Calculated properties

compound, space group, case, lab value, method, remark, mean atomic volume [Å^3/atom]
L12 Pt3Ga, Pm-3m, +1.5% uniaxial strain parallel to [001], unstrained Pt3Ga (P4/mbm): volume = 14.76 Å³/atom (diffraction), MACE-MPA-0 (machine-learned potential), -, 15.4
B2 MgLi, Pm-3m, -, -, GGA-PBE, -, 20.6
RuCo2, I4/mcm, -, -, r²SCAN, doubtful, 13.0
Cu2CdSnO4, P-3m1, -, -, MACE-MPA-0 (machine-learned potential), -, 15.0